compound & space group & system & experimental value & method & remark & result \\
\hline
WRe2O9 & P4/mmm & - & - & SCAN & - & DOS within ~0.4 eV of E_F 0.153 states/eV per atom \\
Pb2SnSe3 & P-3m1 & at 3 GPa & - & MACE-MPA-0 (machine-learned potential) & - & min. optical phonon freq. at Γ (imag. as negative) 48.95 1/cm \\
Cd2AsCl & R-3m & - & - & AM05 & - & atomic volume 23.3 Å3/atom \\
zincblende ZnSe & - & +1.5% biaxial strain in the (001) plane & - & MACE-MPA-0 (machine-learned potential) & - & min. optical phonon freq. at Γ (imag. as negative) 184.8 1/cm \\
Zr2CN & R-3m & - & - & WC & - & DOS within ~0.4 eV of E_F 0.258 states/eV per atom \\
ordered Sn0.2Si0.8C & P3m1 & +3% uniaxial strain along [11-20] & - & PET-OMAD-S+D3(BJ) (machine-learned potential) & - & atomic volume 11.4 Å3/atom \\
NbWC & P4/nmm & - & - & WC & - & DOS within ~0.2 eV of E_F 0.474 states/eV per atom \\
SnO2 & Fd-3m & - & SnO2 (P42/mnm): volume 11.92 Å³/atom (diffraction) & r²SCAN & - & atomic volume 28.8 Å3/atom \\
AlPb2TaO6 & Pmm2 & - & - & r²SCAN & - & atomic volume 12.3 Å3/atom \\
Sr3ReH7 & P63/mmc & +1.5% uniaxial strain along [0001] & - & HSE06@PBE & - & calculated band gap E_g 1.69 eV \\
Mg2PtPb & P63/mmc & - & - & LDA & - & DOS within ~0.2 eV of E_F 0.191 states/eV per atom \\
SnSiC2 & P63mc & -1.5% uniaxial strain along [0001], other dimensions held & - & PBE & - & static dielectric constant ε_0 12.1 \\
ordered Hg0.5Zn0.5O & P3m1 & - & - & HSE06 & - & calculated minimum direct energy gap 0.407 eV \\
SnZnS2 & P4/mmm & - & - & PBEsol & - & DOS within ~0.4 eV of E_F 0.299 states/eV per atom \\
α-PbO & P4/nmm & - & volume 19.83 Å³/atom (295 K, diffraction) & r2SCAN+rVV10 & - & atomic volume 19.9 Å3/atom \\
NbWC2 & Pmmm & at 3 GPa & - & r²SCAN & - & DOS within ~0.2 eV of E_F 0.574 states/eV per atom; average electron speed at the Fermi level 5.029 10⁵ m/s \\
Pt2TlS3 & P-3m1 & +1.5% biaxial strain in the (0001) plane & - & HSE06@PBE & - & calculated minimum direct energy gap 1.586 eV \\
ScBP2 & C2/m & on the lattice of AlBP2 & - & PBEsol & - & calculated band gap E_g 0.00 eV \\
Cd2Ge2SSeTe2 & Pmm2 & - & - & PET-OMat-S (machine-learned potential) & - & atomic volume 27.2 Å3/atom \\
W4Se3Te5 & Pm & - & - & rev-vdW-DF2 & - & avg. NN distance at the W site (6 neighbors) 2.667 Å \\
Mo6PbSe4S4 & P-1 & - & - & GFN1-xTB (tight binding) & - & bulk modulus B 66 GPa \\
NaAlMo2O8 & P2 & on the lattice of AgAlMo2O8 & unstrained NaAlMo2O8 (monoclinic, C2/c): optical gap 4.5 eV (ceramic, diffuse reflectance) & HSE06@PBE & - & calculated band gap E_g 4.05 eV \\
TmCr2Fe10 & Immm & - & - & PBE & - & enthalpy of formation -0.01 eV/atom \\
GaAlNSb & R3m & at 4 GPa & - & LDA & doubtful & average electron speed at the Fermi level 9.499 10⁵ m/s \\
geikielite (MgTiO3) & R-3 & - & volume 10.26 Å³/atom (diffraction) & r2SCAN+D3(BJ) & - & atomic volume 10.1 Å3/atom \\
La2MnFeSi2 & P-4m2 & - & - & SevenNet-l3i5 (machine-learned potential) & - & enthalpy of formation -0.56 eV/atom \\
InAlO3 & R32 & -0.75% biaxial strain in the (11-20) plane & - & PBE & - & cell parameter a 5.219 Å; cell length c 13.66 Å; ρ 5.830 g/cm^3; mean nearest-neighbour (NN) spacing 1.980 Å; shortest Al–X distance (X in the first shell) 1.925 Å; longest center-to-vertex distance in the Al coordination polyhedron 1.998 Å \\
TiTa7 & P2/m & - & - & SevenNet-0 (machine-learned potential) & - & atomic volume 18.2 Å3/atom \\
1T-CrSe2 & - & +0.75% biaxial strain in the (0001) plane & - & rev-vdW-DF2 & - & DOS within ~0.2 eV of E_F 0.580 states/eV per atom; average electron speed at the Fermi level 3.744 10⁵ m/s; degree of spin polarisation around E_F 69.48 %; maximum local spin moment 2.496 Bohr magnetons; energy relative to the unstrained structure 0.741 meV/atom; average in-plane stress (σ_xx + σ_yy)/2 (tensile > 0) 0.905 GPa \\
Ti3Ni3Al2 & Pm & +1% uniaxial strain along [001] & - & MEAM (force field) & - & energy relative to the unstrained structure 0.775 meV/atom; σ_uniaxial (tensile > 0) 1.766 GPa \\
MoSeTe & - & two-dimensional crystal, +3% uniaxial strain along a shortest lattice vector, other dimensions held & - & HSE06@PBE & doubtful & electron affinity χ 3.28 eV \\
Mg3CdZn4O8 & Pm & - & - & HSE06 & - & calculated minimum direct energy gap 2.821 eV \\